Crystal & Symmetry & Case & Functional & Remark & Calculated band gap [eV] & experiment \\
\hline
LiNbO3-type lithium metatantalate & - & (0001)-plane biaxial strain: +3% & DFT-HSE06 & - & 5.2 & unstrained LiTaO3 (R3c): band gap = 4.7 eV \\
AlGaAsSb & R3m & - & OFR2 & - & 0.0 & - \\
rhombohedral strontium palladium hydride (SrPdH6) & R-3m, no. 166 & uniaxial strain ε = -2.25% along [0001] & DFT-r2SCAN & - & 2.2 & - \\
rhombohedral In2Al5Sb4As3 & R3m, no. 160 & at 1 gigapascals & LC-ωPBE+SOC & - & 5.4 & - \\
trigonal magnesium lanthanum iridium germanide (MgLaIr2Ge2) & P-3m1, no. 164 & - & DFT-HSE06 & - & 0.0 & - \\
antiperovskite Ca3NSb & - & - & HSE06@PBE & - & 1.3 & - \\
monoclinic scandium orthotantalate & C2/c, no. 15 & ε_biax = -3.6% in the (001) plane, all other strains zero & DFT-r2SCAN & - & 4.3 & - \\
trigonal chromium gallium selenide (CrGa2Se4) & P-3m1, no. 164 & - & DFT-r2SCAN & - & 0.0 & - \\
BaSnN2 & I-42d & - & RS-DDH & - & 2.6 & - \\
tetragonal Mg4O3S & I-42m, no. 121 & at 12 gigapascals & vdW-DF-cx & - & 3.7 & - \\
Sr2LuAgF8 & I4/mmm & - & DFT-HSE06 & - & 5.3 & - \\
tetragonal calcium rhodium gallium silicide (CaRh2GaSi) & I4mm, no. 107 & - & LAK & - & 0.0 & - \\
tetragonal scandium hafnium niobium oxide (ScHf2NbO8) & I-4, no. 82 & - & TPSSh & - & 4.3 & - \\
tetragonal molybdenum chromium nitride (MoCrN) & P4/nmm, no. 129 & - & LDA (VWN) & - & 0.0 & - \\
tetragonal Hf-Au-Ag compound Hf2AuAg3 & P4mm, no. 99 & - & PBEsol+SOC & - & 0.0 & - \\
rhombohedral calcium copper arsenide (CaCu4As2) & R-3m, no. 166 & applied [0001]–[1-100] shear of +2.25% & DFT (LDA) & - & 0.0 & - \\
rhombohedral Mg5S4Te & R3m, no. 160 & - & DFT-HSE06 & - & 2.1 & - \\
monoclinic In3GaS4Te2 & Cm, no. 8 & - & DFT-HSE06 & - & 2.5 & - \\
trigonal barium silicide & - & - & HSE12 & - & 0.0 & BaSi2 (Pnma): band gap = 1.24 eV (diffuse reflectance) \\
monoclinic indium orthoniobate & - & - & MS-B86bl & - & 3.5 & - \\
orthorhombic Hf-Ti-W compound HfTiW & Imma, no. 74 & - & HISS & - & 0.0 & - \\
orthorhombic BeCd3Se2Te2 & Pmm2, no. 25 & - & DFT (LDA) & - & 0.5 & - \\
monoclinic lanthanum gold sulfide (LaAuS2) & P21/m, no. 11 & uniaxial strain ε = +1.2% along [100] & PBEsol+D3 & - & 1.4 & - \\
RbVCl3 & P63/mmc & - & DFT-r2SCAN & not the ground state; doubtful: the run may have ended in a false, metastable or unconverged electronic or spin state & 0.0 & - \\